PtIrCe$_2$Si$_2$ (space group Imm2), (1,1) superlattice by DFT (r2SCAN) => atomic volume 20 Å^3/atom
GaCuZr (space group P6$_3$/mmc) by DFT (PBEsol) => atomic volume 16 Å^3/atom
rutile NbO2 (space group P42/mnm) by DFT (r2SCAN) => atomic volume 12 Å^3/atom [experiment: NbO2 (I41/a): volume 11.72 Å³/atom (diffraction)]
B4 magnesium monosulfide by DFT (r2SCAN) => atomic volume 23 Å^3/atom [experiment: MgS (Fm-3m): volume 17.61 Å³/atom (diffraction)]
GaCuAgSc (space group F$\bar{4}$3m) by DFT-LDA => atomic volume 15 Å^3/atom
Bi$_2$Pt$_4$CaBaSb$_2$ (space group P2$_1$/m), (2,2) superlattice by PET-MAD-S 1.6 (machine-learned potential) => atomic volume 25 Å^3/atom
CdPt$_2$Ca$_2$ (space group Immm) by DFT (r2SCAN) => atomic volume 22 Å^3/atom
B2 ruthenium monoaluminide (space group Pm$\bar{3}$m) by DFT (PBEsol) => atomic volume 13 Å^3/atom [experiment: volume 13.39 Å³/atom (diffraction)]
dicobalt carbide (Co$_2$C) (space group Pnnm) by hybrid DFT (HSE06) => atomic volume 9 Å^3/atom [experiment: volume 9.38 Å³/atom (diffraction)]
Zr2TeSe (space group P21/c), 2 + 2 superlattice by PET-OMAD-S (machine-learned potential) => atomic volume 22 Å^3/atom
monoclinic ordered Hf0.25Zr0.25Ti0.5Te2 (space group P2/m, #10), 2/2 superlattice by rev-vdW-DF2 => atomic volume 28 Å^3/atom
VNbKCsN$_4$ (space group F$\bar{4}$3m), (1,1) superlattice by DFT (r2SCAN) => atomic volume 20 Å^3/atom
Ni$_3$Co$_3$Ir$_2$ (space group Pmm2), (1,1) superlattice by SevenNet-0 (machine-learned potential) => atomic volume 12 Å^3/atom
ZrHfMg (space group P2/m), (1,1) superlattice by DFT (r2SCAN) => atomic volume 23 Å^3/atom
RhSbS (space group P213) by hybrid DFT (HSE06) => atomic volume 18 Å^3/atom
Ni2In3 (space group P-3m1) by PET-OMat-S (machine-learned potential) => atomic volume 18 Å^3/atom [experiment: volume 17.65 Å³/atom (diffraction)]